DFT results

| Formula | Space group | System | Theory | Remark | Result | experiment |
|---|---|---|---|---|---|---|
| Ir5Ta | P2/m | - | HSE06 | - | DOS near EF (about ±0.4 eV) 0.453 states/eV per atom | - |
| ordered Ta4Al0.5Ga0.5Ge | P422 | biaxially strained by +1.2% in the (001) plane | HSE06 | - | DOS near EF (about ±0.4 eV) 0.438 states/eV per atom; half-trace of the in-plane stress tensor (compression negative) 4.835 GPa | - |
| CuRh2W | Pmmm | - | AM05 | - | calculated band-gap energy 0.0 eV | - |
| HfPd6Zn | P4/mmm | - | r2SCAN | without LO-TO splitting | ω_max(Γ) 208 cm^-1 | - |
| TaTiW2 | C2/m | - | HSE06 | - | lowest zone-centre optic mode frequency (negative when imaginary) 121.3 cm^-1 | - |
| NiCuSb2 | P-3m1 | +2% biaxial strain in the (11-20) plane, other dimensions held | TPSS | - | DOS near EF (about ±0.2 eV) 0.385 states/eV per atom; mean Fermi speed 7.292 10⁵ m/s | - |
| ZrTiO4 | C2 | - | r2SCAN | - | unit-cell edge length a 5.538 Å; lattice parameter b 5.551 Å; cell length c 5.732 Å; density 4.342 g/cc; average nearest-neighbor distance 1.931 Å; conventional unit-cell parameter β 118.2 ° | ZrTiO4 (orthorhombic, Pbcn): density = 5.15 g/cm³ (theoretical density from unit cell) |
| Fe3HfRu3Si3Zr2 | Imm2 | - | AM05 | - | ΔEf -0.7 eV atom⁻¹ | - |
| AuPt2Y2 | Immm | - | r2SCAN | - | directionally averaged bare plasma frequency 3.805 eV; product of resistivity and electron mean free path, averaged over directions 20.99 10⁻¹⁶ Ω m² | - |
| Cr3Rb3S4Se2 | P1 | - | LDA | doubtful: it includes the strain energy of another functional's geometry | ΔEf -0.9 eV atom⁻¹ | - |
| ordered In0.5Ga0.5P0.75Sb0.25 | Amm2 | - | HSE06 | without LO-TO splitting | ω_max(Γ) 339 cm^-1 | - |
| corundum-type In2O3 | R-3c | biaxially strained by +1.5% in the (11-20) plane | r2SCAN | - | lowest zone-centre optic mode frequency (negative when imaginary) 124.0 cm^-1; one-third of the trace of the high-frequency dielectric tensor 4.526; n_avg (long-wavelength limit, mean over directions) 2.127 | unstrained In2O3 (Ia-3): electronic permittivity = 4.08 (single crystal), refractive index = 2.093 (at 589.3 nm, minimum-deviation prism) |
| AgAlTi | P63/mmc | - | PET-OMat-S (machine-learned potential) | - | lowest zone-centre optic mode frequency (negative when imaginary) 76.00 cm^-1 | - |
| Si9Ge3N16 | P1 | - | DD-PBE0 | - | calculated band-gap energy 6.2 eV | - |
| beta-BW | - | - | r2SCAN | - | maximum first-shell bond length around tungsten 2.487 Å | - |
| Al2In2N3P | Cm | under uniaxial strain of +1% in the [001] direction | r2SCAN+D3(BJ)-ATM | - | E(ε) − E(0) 0.797 meV atom⁻¹; uniaxial stress (tension positive) 1.712 GPa | - |
| O2Sc2Se | P-3m1 | under uniaxial strain of -3% in the [0001] direction | HSE06 | - | volume per atom 14 Å³ per atom | - |
| CdMgSSe2Zn | C2 | - | DD-r2SCANH | - | calculated band-gap energy 3.1 eV | - |
| CdZn3S2Se2 | Amm2 | on the lattice of MgZn3S2Se2 | DD-PBE0 | - | calculated band-gap energy 2.4 eV | - |
| AlCo2NiPt2 | P4mm | - | r2SCAN | without LO-TO splitting | ω_max(Γ) 331 cm^-1 | - |
| CaNiO6Ru | P312 | with the lattice vectors of BaRuNiO6 | MACE-MPA-0 (machine-learned potential) | without LO-TO splitting | ω_max(Γ) 600 cm^-1 | - |
| Hf4InRh | P4/mmm | - | SG4 | - | volume per atom 20 Å³ per atom | - |
| ordered CaZnSe0.5Te1.5 | Cm | - | PBEsol | doubtful | static dielectric constant κ 17 | - |
| Co2P2Zr | I4/mmm | - | r2SCAN | - | DOS near EF (about ±0.2 eV) 0.323 states/eV per atom; spin polarisation in the vicinity of the Fermi level -12.81 %; max. atomic spin moment ms 0.705 μ_B | - |
| HfNi6Sb | P4/mmm | - | LDA | - | DOS near EF (about ±0.2 eV) 0.454 states/eV per atom | - |
| PRb3Se4 | I-43m | - | LDA | - | volume per atom 31 Å³ per atom | - |
| ordered ZnSe0.5S0.5 | P-4m2 | 2/2 SL | vdW-DF-C09 | - | volume per atom 21 Å³ per atom | - |
| SiZn2 | Fm-3m | - | PBEsol | - | bulk modulus B0 85 GPa | - |
| AgCdCuSe4Si | I-4 | - | r2SCAN | - | me* 0.10 m0 | - |
| CoIO6Sr | P312 | - | BLYP | - | Debye temperature from elastic constants 416.1 K | - |
| PPtRu | F-43m | - | SOGGA | - | lowest zone-centre optic mode frequency (negative when imaginary) 222.0 cm^-1 | - |
| Al | Cmcm | - | HSE06 | without LO-TO splitting | ω_max(Γ) 348 cm^-1 | - |